DFT results

Q: What does DFT-r2SCAN give for LuTiSi in P4/nmm?
A: The net magnetic moment μ is 0.17 Bohr magnetons per atom.

Q: What does r2SCAN+rVV10 give for Tl2ZnTe2 in P42/mcm?
A: The mean atomic volume is 32.9 Å^3/atom.

Q: What does HSEsol give for SnCd24Mg5Se30 in C2, #5?
A: The mean atomic volume is 27.8 Å^3/atom.

Q: What does DFT-r2SCAN give for Ni4CuCa3Sr3O15 in C2, #5?
A: The formation energy from the elements is -2.03 eV atom⁻¹.

Q: What does r2SCAN+U give for the (100) face of ramsdellite titanium(IV) oxide in Pnma, #62 (on: cation)?
A: The adsorption energy of H2O at a cation site is -0.92 eV, the adsorption energy of NH3 at a cation site is -1.12 eV and the relative energy of adsorption ΔEad(H2O) − ΔEad(NH3) at a surface metal or metalloid ion is 0.20 eV.

Task: estimate the DFT-r2SCAN result for AuCu in C2/m, #12.
Answer: formation energy from the elements -0.03 eV atom⁻¹
When AuCu (P4/mmm) is measured, the formation enthalpy is -18 kJ/mol, or -0.0932 eV per atom (at 320 K, by liquid tin solution calorimetry).

Q: What does DFT-HSE06 give for ordered Li4Sr1.5Ca1.5Si2N6 in P2, #3?
A: The calculated min. direct gap is 3.42 eV and the calculated E_gap with SO coupling is 3.36 eV.

Q: What does r2SCAN0 give for Ruddlesden-Popper Sr2ZrO4 in I4/mmm?
A: The formation energy from the elements is -3.41 eV atom⁻¹.

Task: estimate the DFT-r2SCAN result for Hf2Si3 in P-4m2, #115.
Answer: mean atomic volume 17.6 Å^3/atom

Q: What does DFT-r2SCAN give for GaPt3Si5 in Pmn2_1, #31?
A: The formation energy from the elements is -0.41 eV atom⁻¹.

Task: estimate the DFT-HSE06 result for chudobaite (Mg5(HAsO4)2(AsO4)2·10H2O).
Answer: net magnetic moment μ 0.00 Bohr magnetons per atom

Q: What does r2SCAN+rVV10 give for Mg3LaSb3 in R-3, #148?
A: The net magnetic moment μ is 0.00 Bohr magnetons per atom.

Task: estimate the DFT-r2SCAN result for the (02-21) face of calcium zirconium trioxide in R3c, #161.
Answer: γ_surf 1.55 J/m2

Task: estimate the r2SCAN+rVV10 result for Bi3Sr3Ba4KTe3 in R3, #146.
Answer: crystallographic density Dx 5.61 g cm⁻³, decomposition energy ΔEd (compound minus competing phases) 33 meV/atom and atomisation energy per atom 3.69 eV atom⁻¹

Task: estimate the DFT-r2SCAN result for the (10-12) face of AuBaGe in P6_3/mmc, #194.
Answer: γ_surf 0.60 J/m2

Task: estimate the a learned potential, at 300 K with vibrations, on a structure that the potential relaxed and DFT didn't result for Ir4Zr2Li3Te12 in P2/m, #10.
Answer: volume at 300 K from a machine-learned potential including vibrational effects 24.41 Å^3/atom